DFT results

When trigonal Ga$_2$Cu$_2$ScLa (space group P-3m1) (at a pressure of 3 GPa) is calculated with HSE06, the wavenumber of the lowest-lying optical phonon at the Brillouin zone centre (negative if imaginary) is 77.26 cm-1.

We ran r2SCAN+D3(BJ) on K2ThBr6 (space group P-31m) (-1% uniaxial strain along [11-20]) and found that its c-axis length is 6.401 Å, its ρ$_{calc}$ is 3.673 g/cm3, its mean nearest-neighbour distance is 2.942 Å, its shortest K–neighbor distance in the first coordination shell is 3.260 Å, its longest K–neighbour distance in the first coordination sphere is 3.271 Å and its mean transverse strain ε$_{trans}$ is 0.324 %.

When hexagonal AlTi$_6$Sb$_2$ (space group P-62m) is calculated with r²SCAN, the mean atomic volume is 18.3 Å³ per atom.

When tetragonal CdIn$_2$F$_4$ (space group I4/mmm) (ε$_{biax}$ = +1.2% in the (001) plane) is calculated with PBEsol0, the theoretical band-gap energy is 1.86 eV.

We ran BEEF-vdW on GaAl3 (space group C2/m) and found that its E$_{form}$ is 0.04 eV atom⁻¹.

We ran GAM on cubic AlCuRu$_2$ (space group Fm-3m) and found that its mean atomic volume is 13.4 Å³ per atom.

We ran MACE-MPA-0+D3(BJ) (machine-learned potential) on rhombohedral HfZnO$_3$ (space group R3c) and found that its E$_{form}$ is -2.84 eV atom⁻¹.

When hexagonal close-packed Ti (under uniaxial strain of +2% in the [0001] direction) is calculated with LDA, the mean atomic volume is 16.2 Å³ per atom. When unstrained Ti (P63/mmc) is measured, the volume is 17.66 Å³/atom (diffraction).

When trigonal ReSeTe (space group P3m1) (same cell size and shape as CrSeTe) is calculated with HSE06, the near-Fermi-level density of states (DOS, window half-width ≈ 0.2 eV) is 0.549 states/eV per atom, the spin polarization P close to the Fermi level is -0.27 % and the highest spin moment of any atom is 1.921 μ_B.

When monoclinic ordered Zn$_{0.25}$Cd$_{0.75}$Se$_{0.25}$S$_{0.5}$Te$_{0.25}$ (space group Cm) is calculated with r²SCAN, the E$_{form}$ is -0.70 eV atom⁻¹.

We ran HSE06 on tetragonal ordered Mg$_{0.5}$Zn$_{0.5}$BeS$_2$ (space group P-42m) and found that its theoretical min. direct gap is 4.234 eV.

We ran r2SCAN+D3(BJ) on Sr2Sc2O5 (space group C2/m) and found that its average high-frequency dielectric constant is 3.730 and its direction-averaged n(0) is 1.931.

When tetragonal Rb$_2$TeO$_4$ (space group I-42m) is calculated with PBEsol, the E$_{form}$ is -1.41 eV atom⁻¹.

When cubic TaAlBa$_2$O$_6$ (space group Fm-3m) is calculated with TASK, the electron effective mass is 0.93 mₑ.

When orthorhombic VTa$_2$Si$_6$ (space group C222) is calculated with PET-OMat-S (machine-learned potential), the mean atomic volume is 14.1 Å³ per atom.

We ran PET-OMat-S (machine-learned potential) on Ba2TlTaO6 (space group Fm-3m) (+1.6% uniaxial strain along [001]) and found that its mean atomic volume is 15.6 Å³ per atom.

We ran PET-OMat-S (machine-learned potential) on orthorhombic ordered GaAs$_{0.8}$P$_{0.2}$ (space group Imm2) and found that its wavenumber of the lowest-lying optical phonon at the Brillouin zone centre (negative if imaginary) is 62.87 cm-1.

We ran MS1 on orthorhombic PdNbSi (space group Pnma) and found that its near-Fermi-level density of states (DOS, window half-width ≈ 0.4 eV) is 0.533 states/eV per atom.

We ran PET-OMat-S (machine-learned potential) on tetragonal ordered Mg$_{0.25}$Zn$_{0.75}$ZrRh (space group I4mm) (under uniaxial strain of -2.4% in the [001] direction) (remark: without LO-TO splitting) and found that its highest-frequency Γ mode without LO–TO splitting is 300 cm-1.

We ran HSE06 on trigonal Ga$_2$Ir$_2$YMg (space group P-3m1) and found that its mean atomic volume is 17.5 Å³ per atom.

When KAlSe2 (space group R-3m) is calculated with PBEsol, the bulk modulus K is 48 GPa.

When orthorhombic CdSr$_2$P$_2$ (space group Cmc2$_1$) is calculated with HSE06, the theoretical min. direct gap is 1.618 eV.

We ran PET-OMat-S (machine-learned potential) on Ti5CuAl4 (space group P4/mmm) and found that its G$_{Hill}$ is 55.01 GPa, its isotropic Young's modulus in the Voigt–Reuss–Hill (VRH) scheme is 141.6 GPa, its second-order elastic constant C$_{11}$ is 165.3 GPa, its second-order elastic constant C$_{12}$ is 73.11 GPa, its second-order elastic constant C$_{13}$ is 94.86 GPa and its second-order elastic constant C$_{33}$ is 143.2 GPa.

We ran r2SCAN+rVV10 on rhombohedral Ti$_2$LiIO$_6$ (space group R3) and found that its hole eff. mass (directional harmonic avg.) is 0.808 mₑ.